{"compound": "RaCaSe2", "space_group": "R-3m", "system": "on the lattice of RaPbSe2", "method": "HSE06", "remark": "without LO-TO splitting", "maximum zone-center phonon frequency (no LO-TO splitting) [cm-1]": 184}
{"compound": "calcium ferrite-type strontium indate", "system": "+0.8% biaxial strain in the (001) plane", "method": "r²SCAN", "remark": "without LO-TO splitting", "maximum zone-center phonon frequency (no LO-TO splitting) [cm-1]": 605}
{"compound": "BaFeO₃", "space_group": "Pm-3m, cubic", "method": "r²SCAN", "remark": "without LO-TO splitting", "maximum zone-center phonon frequency (no LO-TO splitting) [cm-1]": 450}
{"compound": "PtNi₅", "space_group": "P-6m2, hexagonal", "system": "on the lattice of CoNi5", "method": "GGA-PBEsol", "remark": "without LO-TO splitting", "maximum zone-center phonon frequency (no LO-TO splitting) [cm-1]": 352}
{"compound": "Ag2Ga2SeTe3", "space_group": "C2", "method": "GGA-PBEsol", "remark": "without LO-TO splitting", "maximum zone-center phonon frequency (no LO-TO splitting) [cm-1]": 219}
{"compound": "Ti₄ZnInO₂", "space_group": "P-6m2, hexagonal", "method": "GGA-PBEsol", "remark": "without LO-TO splitting", "maximum zone-center phonon frequency (no LO-TO splitting) [cm-1]": 497}
{"compound": "Sr2IrRhN2", "space_group": "Pmmm", "method": "GGA-PBEsol", "remark": "without LO-TO splitting", "maximum zone-center phonon frequency (no LO-TO splitting) [cm-1]": 870}
{"compound": "Sr5MgS6", "space_group": "C2/m", "system": "-1.2% uniaxial strain along [010]", "method": "r²SCAN", "remark": "without LO-TO splitting", "maximum zone-center phonon frequency (no LO-TO splitting) [cm-1]": 268}
{"compound": "RaSnF₆", "space_group": "R-3, rhombohedral", "system": "at 12 GPa", "method": "GGA-PBEsol", "remark": "without LO-TO splitting", "maximum zone-center phonon frequency (no LO-TO splitting) [cm-1]": 586}
{"compound": "copper aluminum disulfide (CuAlS₂)", "space_group": "P3m1, trigonal", "method": "r²SCAN", "remark": "without LO-TO splitting", "maximum zone-center phonon frequency (no LO-TO splitting) [cm-1]": 450, "experiment": "CuAlS2 (I-42d): highest zone-centre phonon = 446 cm⁻¹ (single crystal, 300 K, Raman scattering)"}
{"compound": "InGa₃AsBi₃", "space_group": "Amm2, orthorhombic", "system": "+1% biaxial strain in the (001) plane", "method": "r²SCAN", "remark": "without LO-TO splitting", "maximum zone-center phonon frequency (no LO-TO splitting) [cm-1]": 210}
{"compound": "Zn2Ga3ScO8", "space_group": "R-3m", "system": "on the lattice of Zn2Ga3AlO8", "method": "GGA-PBEsol", "remark": "without LO-TO splitting", "maximum zone-center phonon frequency (no LO-TO splitting) [cm-1]": 718}
{"compound": "MgZrRhAl", "space_group": "F-43m, cubic", "method": "GGA-PBEsol", "remark": "without LO-TO splitting", "maximum zone-center phonon frequency (no LO-TO splitting) [cm-1]": 336}
{"compound": "chromium monoboride (CrB)", "space_group": "Cmcm, orthorhombic", "method": "PET-OMat-S (machine-learned potential)", "remark": "without LO-TO splitting", "maximum zone-center phonon frequency (no LO-TO splitting) [cm-1]": 823}
{"compound": "LuAlSn", "space_group": "P-6m2, hexagonal", "method": "PET-OMat-S (machine-learned potential)", "remark": "without LO-TO splitting", "maximum zone-center phonon frequency (no LO-TO splitting) [cm-1]": 249}
{"compound": "Al3PAsSb", "space_group": "C2221", "method": "r²SCAN", "remark": "without LO-TO splitting", "maximum zone-center phonon frequency (no LO-TO splitting) [cm-1]": 419}
{"compound": "SrCu₂SiS₄", "space_group": "I-42m, tetragonal", "system": "+3.6% biaxial strain in the (001) plane", "method": "HISS", "remark": "without LO-TO splitting", "maximum zone-center phonon frequency (no LO-TO splitting) [cm-1]": 535}
{"compound": "LuSc₃GaN₅", "space_group": "R3m, rhombohedral", "method": "r²SCAN", "remark": "without LO-TO splitting", "maximum zone-center phonon frequency (no LO-TO splitting) [cm-1]": 663}
{"compound": "PdPtSn₂S₈", "space_group": "P-1, triclinic", "system": "+2.4% biaxial strain in the (100) plane", "method": "PET-MAD-S 1.6+D3(BJ) (machine-learned potential)", "remark": "without LO-TO splitting", "maximum zone-center phonon frequency (no LO-TO splitting) [cm-1]": 333}
{"compound": "aluminum arsenate (AlAsO₄)", "space_group": "I-4, tetragonal", "method": "GGA-PBEsol", "remark": "without LO-TO splitting", "maximum zone-center phonon frequency (no LO-TO splitting) [cm-1]": 937}
{"compound": "Mg2STe", "space_group": "P3m1", "system": "+0.75% biaxial strain in the (0001) plane", "method": "PET-OMAD-S (machine-learned potential)", "remark": "without LO-TO splitting", "maximum zone-center phonon frequency (no LO-TO splitting) [cm-1]": 335}
{"compound": "Zr₂NiSi", "space_group": "P2₁/m, monoclinic", "method": "MACE-MPA-0 (machine-learned potential)", "remark": "without LO-TO splitting", "maximum zone-center phonon frequency (no LO-TO splitting) [cm-1]": 307}
{"compound": "SrOBr", "space_group": "C2/m", "system": "at 3 GPa", "method": "rVV10", "remark": "without LO-TO splitting", "maximum zone-center phonon frequency (no LO-TO splitting) [cm-1]": 744}
{"compound": "NiCuIn₄", "space_group": "P4/mmm, tetragonal", "system": "at 6 GPa", "method": "PET-MAD-S 1.6 (machine-learned potential)", "remark": "without LO-TO splitting", "maximum zone-center phonon frequency (no LO-TO splitting) [cm-1]": 215}